Computed values

DFT (PBEsol) run on D019 Ni3Sn finished: bulk resistivity at room temperature = 10.8 uOhm cm [experiment: resistivity = 6.5 μΩ cm (single crystal, 300 K, resistivity with current along c)]
DFT (r2SCAN) run on N1 W3 [P6322], at the lattice parameters of Ti3N finished: bulk resistivity at room temperature = 64.5 uOhm cm
DFT (PBEsol) run on Ti3Ta [Cmcm] finished: bulk resistivity at room temperature = 68.0 uOhm cm
DFT (r2SCAN) run on Mo1 Ti3 [Immm], at the lattice parameters of V3Mo finished: bulk resistivity at room temperature = 38.2 uOhm cm
DFT (r2SCAN) run on C1 Hf2 S1 [R-3m] finished: bulk resistivity at room temperature = 34.9 uOhm cm
DFT (r2SCAN) run on Ca2 Mg1 Zn3 [R-3m] finished: bulk resistivity at room temperature = 20.8 uOhm cm
DFT (r2SCAN) run on Zr3Ti3Al2Si [P-62m], on the lattice of Zr3Ti3Sn2Si finished: bulk resistivity at room temperature = 106.1 uOhm cm
DFT (PBEsol) run on Ru1 Si3 Sr1 [I4mm], at the lattice parameters of SrRuGe3 finished: bulk resistivity at room temperature = 66.4 uOhm cm
DFT (PBEsol) run on Ga1 In1 N2 Sc4 [P-6m2] finished: bulk resistivity at room temperature = 33.7 uOhm cm
DFT (r2SCAN) run on Al2 C2 Ta1 Ti3 [P3m1], at the lattice parameters of Ti3TaIn2C2 finished: bulk resistivity at room temperature = 29.4 uOhm cm
DFT (r2SCAN) run on Ca1 Sr1 [R-3m], at the lattice parameters of BaCa finished: bulk resistivity at room temperature = 11.3 uOhm cm
DFT (PBEsol) run on C1 N1 Nb1 Ta1 [Pmma] finished: bulk resistivity at room temperature = 21.7 uOhm cm
DFT (PBEsol) run on Ge1 In1 Y2 [Amm2], at the lattice parameters of La2InGe finished: bulk resistivity at room temperature = 53.9 uOhm cm
DFT (r2SCAN) run on Si1 W6 Zn1 [Pm-3] finished: bulk resistivity at room temperature = 21.9 uOhm cm
DFT (PBEsol) run on Mo1 Ta2 [P-3m1] finished: bulk resistivity at room temperature = 12.9 uOhm cm
DFT (PBEsol) run on TiCo2ZnGe2 [P-3m1], on the lattice of ScCo2ZnGe2 finished: bulk resistivity at room temperature = 47.1 uOhm cm
DFT (r2SCAN) run on Ta3 W1 [Immm] finished: bulk resistivity at room temperature = 12.0 uOhm cm
DFT (PBEsol) run on O1 S3 Y4 [Cmmm] finished: bulk resistivity at room temperature = 51.5 uOhm cm
DFT (PBEsol) run on Al2 Rh1 [C2/m] finished: bulk resistivity at room temperature = 31.0 uOhm cm
DFT (r2SCAN) run on Ni1 Ti2 Zr1 [P4/mmm] finished: bulk resistivity at room temperature = 65.9 uOhm cm
DFT (r2SCAN) run on Ag1 Co2 Ta1 [P4/mmm] finished: bulk resistivity at room temperature = 15.2 uOhm cm
DFT (PBEsol) run on TiTa [P21/m] (remark: doubtful) finished: bulk resistivity at room temperature = 58.6 uOhm cm
DFT (PBEsol) run on Al1 In1 Pd2 [P4/mmm] finished: bulk resistivity at room temperature = 9.0 uOhm cm
DFT (r2SCAN) run on Sc2TeS [R-3m] finished: bulk resistivity at room temperature = 70.0 uOhm cm
DFT (PBEsol) run on Cu3 Ga2 Y1 [Cmmm] finished: bulk resistivity at room temperature = 12.6 uOhm cm
DFT (r2SCAN) run on Mo1 Rh2 Ti3 [P4/mmm], at the lattice parameters of Ti3MoCu2 finished: bulk resistivity at room temperature = 23.0 uOhm cm
DFT (PBEsol) run on Ag1 Co2 Si2 [P4/mbm], at the lattice parameters of Co2CuSi2 finished: bulk resistivity at room temperature = 10.6 uOhm cm
DFT (PBEsol) run on Ir1 Ni1 W2 [Pmmm], at the lattice parameters of W2IrPt finished: bulk resistivity at room temperature = 22.0 uOhm cm
DFT (PBEsol) run on YScAl6 [P-6m2] finished: bulk resistivity at room temperature = 20.9 uOhm cm
DFT (PBEsol) run on Sb1 Ta1 Y1 [P4/nmm], at the lattice parameters of YHfSb finished: bulk resistivity at room temperature = 33.3 uOhm cm
DFT (PBEsol) run on MgLaPd2Ge2 [P-3m1] (remark: doubtful) finished: bulk resistivity at room temperature = 72.1 uOhm cm
DFT (r2SCAN) run on ZnRh3 [I4/mmm] finished: bulk resistivity at room temperature = 11.3 uOhm cm